SevenNet-l3i5 (machine-learned potential) predicts that LaPdHgGa2 (I-4m2) has a V/N of 21 A^3/atom.

PET-OMAD-S+D3(BJ) (machine-learned potential) gives SnGeSe₄ (C2/m, #12) (-0.75% (100) biaxial strain) (remark: doubtful: it relaxed to a cell whose proportions differ from the given one's by over 8%) a V/N of 22 A^3/atom.

hybrid DFT (HSE06) predicts that In₃Ga₂P₃Sb₂ (R3m, #160) has a V/N of 27 A^3/atom.

DFT (r2SCAN) gives Na₂AgCl₃ (Immm, #71) a V/N of 22 A^3/atom.

DFT (r2SCAN) gives ZrNbRu (I4mm, #107) a V/N of 18 A^3/atom.

PET-OMAD-S (machine-learned potential) predicts that Ca2CdAl7 (P4mm) has a V/N of 21 A^3/atom.

DFT (PBEsol) gives Cd₂Hg₂ZnS₅ (Imm2, #44) a V/N of 24 A^3/atom.

DFT (PBEsol) predicts that Li₃MgSc₄Pt₄ (P1̄, #2) has a V/N of 17 A^3/atom.

PBE0 predicts that B-V₂O₅ has a V/N of 10 A^3/atom. When V2O5 (Pmmn) is measured, the volume is 12.80 Å³/atom (292 K, diffraction).

optB88-vdW predicts that ReTe₂ (P6₃/mmc, #194) has a V/N of 28 A^3/atom.

rVV10 gives In₄PbGe₃Te₄ (Cm, #8) a V/N of 34 A^3/atom.

DFT-LDA gives Ga₃AlP₂Sb₂ (R3m, #160) a V/N of 24 A^3/atom.

rVV10 predicts that Mo₂STe₃ (P3̄m1, #164) has a V/N of 24 A^3/atom.

DFT (PBEsol) predicts that Tl3VSe4 (I-43m) has a V/N of 28 A^3/atom.

DFT (r2SCAN) gives NbCo (P4/mmm, #123) a V/N of 14 A^3/atom.

DFT (PBEsol) gives cubic InN (-2.4% uniaxial deformation along [111]) a V/N of 15 A^3/atom. When unstrained InN (P63mc) is measured, the volume is 15.39 Å³/atom (diffraction).

PET-MAD-S 1.6 (machine-learned potential) gives YScAg₂S₄ (Cmm2, #35) a V/N of 21 A^3/atom.

vdW-DF-C09 gives Hf₂SnS₃Se₃ (P3m1, #156) a V/N of 23 A^3/atom.

PET-OMAD-S (machine-learned potential) gives Mg6SSe2Te3 (Pm) (+1.2% biaxial strain in the (100) plane) a V/N of 29 A^3/atom.

r2SCAN+SOC predicts that BaNiSn₃ (I4mm, #107) (+2% (001) biaxial strain) has a V/N of 26 A^3/atom.

DFT-LDA gives Cs₃Br₂Cl (Cmcm, #63) a V/N of 40 A^3/atom.

DFT (r2SCAN) gives Sc₂TiCu₃ (Cmmm, #65) a V/N of 16 A^3/atom.

DFT (PBEsol) predicts that AgPO₃ (C2/m, #12) has a V/N of 11 A^3/atom. In experiments on AgPO3 (P21/c), the volume is 13.11 Å³/atom (diffraction).

r2SCAN+D3(BJ) predicts that Bi₃SbSSeTe₄ (Cm, #8) has a V/N of 32 A^3/atom.

N12 predicts that Mg4CuSi (I422) has a V/N of 18 A^3/atom.

DFT (r2SCAN) predicts that AuLi₂PSe₄ (I4̄2m, #121) has a V/N of 23 A^3/atom.

DFT (PBEsol) gives HfO₂ (P4₂/nmc, #137) (external pressure of 5 GPa) a V/N of 11 A^3/atom. In experiments on HfO2 (P21/c) at ambient pressure, the volume is 11.53 Å³/atom (diffraction).

PET-MAD-S 1.6 (machine-learned potential) predicts that Mg₃ZnO₄ (Cmmm, #65) (-1% (001) biaxial strain) has a V/N of 9 A^3/atom.

sX-LDA gives PbSe₂ (I4/mcm, #140) a V/N of 26 A^3/atom.

DFT (r2SCAN) predicts that RbLa₂TlSe₄ (P6̄m2, #187) has a V/N of 33 A^3/atom.

vdW-DF3-opt1 gives CrCu₄ (C2/m, #12) a V/N of 11 A^3/atom.

hybrid DFT (HSE06) predicts that beta-MoSi2 (P6222) has a V/N of 13 A^3/atom. In the lab, MoSi2 (I4/mmm) shows a volume of 13.42 Å³/atom (diffraction).